DFT results

Q: What does r2SCAN+D3(BJ) give for tetragonal Ti$_{2}$SiBiTe$_{2}$ (#115)?
A: The average volume per atom is 21 Å³ per atom.

Q: What does revTPSS give for hexagonal AlSc$_{5}$ (#189)?
A: The average volume per atom is 22 Å³ per atom.

In experiments on NbLiO2 (P63/mmc), the volume is 9.66 Å³/atom (diffraction).
Task: estimate the DFT-HSE06 result for lithium niobite (NbLiO$_{2}$).
Answer: average volume per atom 9 Å³ per atom

Q: What does DFT-r2SCAN give for monoclinic InAlW$_{2}$S$_{8}$ (#8)?
A: The average volume per atom is 20 Å³ per atom.

Task: estimate the DFT-PBEsol result for orthorhombic Hf$_{3}$GeN (#63) (+1.6% biaxial strain in the (100) plane).
Answer: average volume per atom 16 Å³ per atom

Task: estimate the DFT-r2SCAN result for Pd2CuSn (P4/mmm).
Answer: average volume per atom 15 Å³ per atom

Q: What does N12 give for monoclinic CuAuK$_{4}$AsP (#8) (at 2 GPa)?
A: The average volume per atom is 25 Å³ per atom.

Experimentally, unstrained Pb3O4 (P42/mbc) has a volume of 18.20 Å³/atom (293 K, diffraction).
Task: estimate the PET-MAD-S 1.6 (machine-learned potential) result for orthorhombic Pb$_{3}$O$_{4}$ (#55) (-0.5% uniaxial strain along [100]).
Answer: average volume per atom 17 Å³ per atom